First-principles data

Formula	Symmetry	Theory	Theoretical energy gap [eV]	lab value
LaLuO3	P3m1	DFT (LDA)	4.00	LaLuO3 (Pnma): optical gap = 5.6 eV (at an unstated temperature, on a single crystal)